Calculated properties

Ca<sub>2</sub>ZnBi<sub>2</sub> (Ibam) by PET-MAD-S 1.6 (machine-learned potential) => shear modulus (Hill average) 19.13 GPa, Young's modulus (Hill average) 48.70 GPa, Poisson's ratio (Hill average) 0.273, longitudinal speed of sound in a polycrystal 3.125 km/s, transverse speed of sound in a polycrystal 1.747 km/s, elastic Debye temperature 186.7 K
Te (tellurium) (Pmma) by DFT (PBE) (remark: doubtful: it relaxed to a cell whose proportions differ from the given one's by over 8%) => density of states within about 0.2 eV of the Fermi level 0.612 states/eV per atom, mean Fermi velocity 11.18 10⁵ m/s, energy relative to the P3221 structure 26.81 meV/atom
MoAg (Cmmm), +1% biaxial strain parallel to (100) by DFT (PBE) => density of states within about 0.2 eV of the Fermi level 0.715 states/eV per atom, mean Fermi velocity 5.438 10⁵ m/s, energy relative to the unstrained cell 0.387 meV/atom, mean in-plane stress, positive in tension 0.439 GPa
Pb<sub>2</sub>BiTaO<sub>6</sub> (P4/mmm) by DFT (PBE) => density 9.505 g/cm³, mean distance to the nearest neighbour 2.243 Å, lattice constant a 4.279 Å, lattice constant c 8.590 Å, mean distance from the Pb site to its 12 nearest neighbours 3.035 Å
Na2SnPbI6 (P4/mmm), at 1.5 GPa by GW (G0W0@PBE) => calculated band gap 0.64 eV
Cs2SnBr6 (Fm-3m), on the lattice of Cs2SnI6 by DFT (PBEsol) (remark: doubtful) => hole mass (harmonic mean over directions) 1.882 m_e, Poisson's ratio (Hill average) 0.287
Nb3Ir (Pm-3n) by DFT-LDA => volume 16.4 Å³ per atom [lab value: volume = 16.89 Å³/atom (diffraction)]
ordered Ge<sub>0.5</sub>Sn<sub>0.5</sub>SSe, sheet, +1.2% equibiaxial in-plane strain by DFT (PBEsol) => ionization potential 5.91 eV
AgCuO<sub>2</sub> (C2/m) by DFT (PBE) => calculated band gap 0.00 eV
ordered ScPSe<sub>0.5</sub>S<sub>1.5</sub>Te, sheet by HSE06 hybrid DFT => calculated smallest direct gap 1.696 eV
B11 TiCu, -1.5% axial strain in the [110] direction by r2SCAN meta-GGA => volume 14.1 Å³ per atom [lab value: unstrained TiCu (P4/nmm): volume = 14.22 Å³/atom (diffraction)]
SrSc<sub>2</sub>HfO<sub>6</sub> (Imm2), 8 GPa by DFT (PBEsol) => lattice constant a 5.641 Å, lattice constant b 7.766 Å, lattice constant c 5.428 Å, density 6.313 g/cm³, mean distance to the nearest neighbour 2.039 Å, shortest distance from Sc to its first shell of neighbours 1.974 Å
Pt<sub>6</sub>AgZn (P4/mmm) by PET-OMAD-S (machine-learned potential) => shear modulus (Hill average) 66.09 GPa, Young's modulus (Hill average) 180.4 GPa, elastic constant C11 274.2 GPa, elastic constant C12 198.3 GPa, elastic constant C13 195.2 GPa, elastic constant C33 280.7 GPa
PbFBr (P4/nmm) by DFT (PBEsol) => calculated band gap 2.47 eV
NbMoSe4, sheet, +0.8% biaxial strain in its plane by LDA (VWN) => density of states within about 0.2 eV of the Fermi level 0.636 states/eV per atom
BaSnS<sub>3</sub> (P6<sub>3</sub>/mmc) by PET-OMat-S (machine-learned potential) => lowest optical phonon at the zone centre (negative if imaginary) -62.68 cm⁻¹
HfTi<sub>2</sub>N<sub>3</sub> (P-3m1), -1.5% [0001] uniaxial strain, lateral dimensions fixed by DFT (PBEsol) => mean distance to the nearest neighbour 2.132 Å, shortest distance from N to its first shell of neighbours 2.107 Å, longest distance from N to its first shell of neighbours 2.188 Å
GeBi<sub>2</sub>Sb<sub>2</sub>S<sub>7</sub> (P3m1) by rVV10 => lowest optical phonon at the zone centre (negative if imaginary) -45.70 cm⁻¹
TaWSSe3 (P3m1), -3% uniaxial strain along [11-20], other dimensions held by r2SCAN meta-GGA => density of states within about 0.2 eV of the Fermi level 0.422 states/eV per atom
PbCaTi<sub>2</sub>O<sub>6</sub> (R3m) by DFT (PBE) => calculated band gap 2.35 eV
In<sub>3</sub>PAsSb (P3m1) by PET-MAD-S 1.6 (machine-learned potential) => elastic constant C44 22.01 GPa, Poisson's ratio (Hill average) 0.303, Vickers hardness (empirical estimate) 3.647 GPa, longitudinal speed of sound in a polycrystal 3.988 km/s, transverse speed of sound in a polycrystal 2.121 km/s, elastic Debye temperature 228.4 K
ordered WS<sub>1.2</sub>Se<sub>0.8</sub> (Cm) by r2SCAN+D3(BJ) => calculated smallest direct gap 1.542 eV
Sn4C3Ge (P-43m) by PBE+D3(BJ) => bulk modulus 89 GPa
Al6C3N2 (R-3m) by MACE-MPA-0 (machine-learned potential) => formation energy -0.54 eV per atom
MoReS<sub>4</sub> (R3m) by rev-vdW-DF2 (remark: doubtful: the average over energy may be far from the value at the Fermi level itself, and can even change the other way) => density of states within about 0.2 eV of the Fermi level 0.677 states/eV per atom
Pb2Si2S4TeSe3, sheet by HSE06 hybrid DFT => calculated smallest direct gap 1.337 eV
TiNbN<sub>2</sub> (P4/mmm), +1.6% axial strain in the [001] direction by AM05 => calculated band gap 0.00 eV
CuSbF<sub>2</sub>Br<sub>2</sub> (Pmn2<sub>1</sub>) by SevenNet-l3i5+D3(BJ) (machine-learned potential) (remark: without LO-TO splitting) => highest zone-center phonon frequency 435 cm⁻¹
VWSi<sub>4</sub> (C2/m) by r2SCAN meta-GGA => lattice constant a 8.395 Å, lattice constant b 3.176 Å, lattice constant c 6.319 Å, density 7.383 g/cm³, mean distance to the nearest neighbour 2.560 Å, β of the conventional cell 112.1 °
Sr<sub>2</sub>ZrSnO<sub>6</sub> (P4/mmm) by HSE06@PBE => calculated band gap 5.07 eV
CrB-type vanadium monoboride, ε<sub>biax</sub> = +1.5% in the (001) plane, all other strains zero by PET-OMat-S (machine-learned potential) => energy relative to the unstrained cell 8.382 meV/atom, mean in-plane stress, positive in tension 9.451 GPa
SnPtTe4 (P2/m) by r2SCAN meta-GGA (remark: doubtful: it includes the strain energy of another functional's geometry) => formation energy -0.27 eV per atom